Crystal	Symmetry	Case	Functional	Remark	Result	experiment
AlB2-type CrB<sub>2</sub>	-	ε_[0001] = +0.5%, uniaxial	DFT (LDA)	-	density of states within about 0.4 eV of the Fermi energy 0.667 states/eV per atom; largest local magnetic moment (spin contribution) 1.408 μ_B	unstrained CrB2 (hexagonal C32 (AlB2-type), P6/mmm): ordered moment = 0.5 μB (single crystal, for Cr, neutron scattering)
RhRb<sub>3</sub>O<sub>4</sub>	#139	-	optB88-vdW	-	net magnetization 0.2 μB per atom	-
ordered Tl<sub>2</sub>Se<sub>2.5</sub>Te<sub>0.5</sub>	#87	-	DFT-PBEsol	-	density of states within about 0.2 eV of the Fermi energy 0.515 states/eV per atom	-
SnAgPd<sub>2</sub>	#123	-	DFT-r2SCAN	doubtful: it relaxed to a cell whose proportions differ from the given one's by over 8%	elastic stiffness c13 139.0 GPa; elastic stiffness c33 152.9 GPa; elastic stiffness c44 64.78 GPa; VRH Poisson's ratio 0.411; longitudinal sound speed in the polycrystalline material 3.981 km s⁻¹; transverse acoustic velocity v<sub>T</sub> in polycrystalline form 1.548 km s⁻¹	-
Pb2SnHf3O9	Cmmm	-	evGW@r2SCAN	-	strong optical absorption onset E<sub>onset</sub> at 10 μm⁻¹ 3.743 eV; 589 nm reflectivity 19.36 %; refractive index at 589 nm 2.571; k at 589 nm 0.000; refractive index at 193 nm 2.497; k at 193 nm 1.679	-
ordered Al<sub>0.5</sub>Ga<sub>0.5</sub>N	#156	-	PET-OMAD-S (machine-learned potential)	-	E<sub>form</sub> -1.0 eV/atom	-
ordered Mg<sub>0.25</sub>Zn<sub>0.75</sub>Co	#123	-	DFT-HSE06	-	cell volume per atom 13 Å^3/atom	-
BeCd<sub>3</sub>Te<sub>4</sub>	#160	-	mBJ	-	electron band mass 0.17 mₑ	-
Sc2AsTe	R-3m	-	BEEF-vdW	-	density of states within about 0.2 eV of the Fermi energy 0.511 states/eV per atom; average electron speed at the Fermi level 4.226 10⁵ m/s	-
InAgSeTe	#160	-	DFT-r2SCAN	doubtful	average electron speed at the Fermi level 3.275 10⁵ m/s	-
SnSe<sub>2</sub>	#166	-	DFT (LDA)	-	density of states within about 0.2 eV of the Fermi energy 0.232 states/eV per atom; average electron speed at the Fermi level 3.004 10⁵ m/s	-
AlGa<sub>2</sub>Mn<sub>6</sub>	#12	-	DFT-r2SCAN	-	net magnetization 2.4 μB per atom	-